monoclinic Ga2S3 (space group Cc); PET-OMat-S (machine-learned potential); volume: 22.9 Å³/atom [experimental value: volume 21.34 Å³/atom (294 K, diffraction)]
HfZr3S4O4 (space group Cmmm); DFT-PBE (remark: doubtful: the gap is so narrow that the bands may be crossed or inverted); theoretical VBM–CBM gap: 0.14 eV
HfTiSi₂ (space group #26), ε_biax = +4.5% in the (001) plane; PET-OMat-S (machine-learned potential); volume: 17.0 Å³/atom
TiNbCo₄ (space group #216), ε_biax = +1.5% in the (001) plane; DFT (LDA); N(E) within ~0.2 eV of E_F: 1.643 states/eV per atom; near-E_F spin polarization: -0.34 %; maximum atom-resolved spin moment: 0.032 Bohr magnetons
TiMoN2 (space group P-6m2), -2.4% uniaxial strain along [1-100]; DFT-PBE; theoretical VBM–CBM gap: 0.00 eV
BaYbPBr (space group #160); DFT-PBE; unit-cell edge length a: 4.445 angstrom; c-axis length: 22.55 angstrom; density: 5.441 g/cm³; mean distance to the closest neighbouring atom: 3.038 angstrom; distance from ytterbium to the closest atom in its first coordination shell: 2.899 angstrom; longest Yb bond length in the first coordination shell: 3.230 angstrom
VTaSe4 (space group P-6m2); DFT-r2SCAN; magnetic moment: 0.16 μB per atom
PbZnSSe (space group #160); MACE-MPA-0 (machine-learned potential) (remark: doubtful: it relaxed to a cell whose proportions differ from the given one's by over 8%); lowest optical phonon frequency at Γ (imaginary shown as negative): 26.96 cm^-1
Si2CO6 (space group C2), at 4 GPa; SevenNet-l3i5 (machine-learned potential); volume: 10.2 Å³/atom
Au5Sn (space group R32), +2% uniaxial strain along [11-20]; DFT-PBE; volume: 19.0 Å³/atom [experimental value: unstrained Au5Sn (R32): volume 17.88 Å³/atom (diffraction)]
Ni₄GeSi₃ (space group #6); PET-OMat-S (machine-learned potential) (remark: without LO-TO splitting); ω_max(Γ): 393 cm^-1
In₂Ga₃N₅ (space group #5); vdW-DF; CBM effective mass: 0.05 m0
L12 LaSn₃ (space group #221); rev-vdW-DF2; lowest optical phonon frequency at Γ (imaginary shown as negative): 53.08 cm^-1
PbFe₂SnO₆ (space group #146); DFT-PBEsol; magnetic moment: 0.00 μB per atom
HfC (space group #194); DFT-PBE; density: 10.64 g/cm³; mean distance to the closest neighbouring atom: 2.222 angstrom; unit-cell edge length a: 3.849 angstrom; c-axis length: 4.635 angstrom; minimum distance from Hf to any other atom: 2.222 angstrom [experimental value: HfC (Fm-3m): density 12.6 g/cm³ (theoretical density)]
Mg₂ZnO₃ (space group #71), ε_biax = -2.4% in the (010) plane; PET-OMAD-S (machine-learned potential); E(ε) − E(0): 11.60 meV/atom; mean biaxial stress (tension positive): -8.566 GPa
ZrGeSi₂O₈ (space group #10), ε_biax = -2% in the (100) plane; PET-OMat-S (machine-learned potential); volume: 9.5 Å³/atom
chalcopyrite CuInSe₂; DFT-r2SCAN (remark: doubtful: the gap is so narrow that the bands may be crossed or inverted); theoretical min. direct gap: 0.040 eV [experimental value: band gap 1.0 eV]
MgSc₂FeSn₃ (space group #62); DFT-PBE; ΔE_f: -0.27 eV atom⁻¹
In₃AlP₃As (space group #156), uniaxial strain ε = -0.75% along [0001]; GLLB-SC; reciprocal of the direction-averaged inverse hole effective mass: 0.228 m0
CuCoS₂ (space group #166); DFT-r2SCAN (remark: doubtful: it includes the strain energy of another functional's geometry); ΔE_f: -0.40 eV atom⁻¹
Pb₃Se₂Te (space group #12), ordered, space group Immm; DFT (LDA); volume: 28.7 Å³/atom
cubic PbZrO3 (space group Pm-3m); DFT-PBE; volume: 14.7 Å³/atom [experimental value: PbZrO3 (Pbam): volume 14.27 Å³/atom (100 K, diffraction)]
PtAu (space group #187); MACE-MPA-0 (machine-learned potential); volume: 16.8 Å³/atom